| compound | space group | experimental value | theory | cell volume per atom [A^3/atom] |
|---|---|---|---|---|
| KCrVO₆ (potassium chromium vanadium oxide) | P1̄ | - | r²SCAN+rVV10 | 13.6 |
| CaCrRhO₄ (calcium chromium rhodium oxide) | P2₁/m | - | r²SCAN+U | 12.1 |
| MnFeNiH₃ (manganese iron nickel hydride) | Cmmm | - | r2SCAN | 7.0 |
| MgAl₂Se₄ (magnesium aluminum selenide) | P3m1 | - | HSEsol | 22.6 |
| YCl₃ (yttrium chloride) | P6₃/m | YCl3 (C2/m): volume = 31.05 Å³/atom (diffraction) | r2SCAN | 24.3 |
| BeC₂O | P6̄m2 | - | PBE | 12.4 |
| CaThF6 | Fm-3m | - | HSE06 | 22.7 |
| Ho₂ReIrB₄ (holmium rhenium iridium boride) | Pmn2₁ | - | PBE | 12.5 |